DFT results

compound & space group & method & remark & result & expt. \\
\hline
AlGaInSb$_{3}$ & No. 9 & PBE+D3(BJ) & doubtful: it includes the strain energy of another functional's geometry & ΔH$_{f}$ -0.1 eV atom⁻¹ & - \\
2H-AlCuO$_{2}$ & - & DFT (LDA) & - & B$_{0}$ 197 GPa & AlCuO2 (R-3m): bulk modulus = 200 GPa (high-pressure X-ray diffraction) \\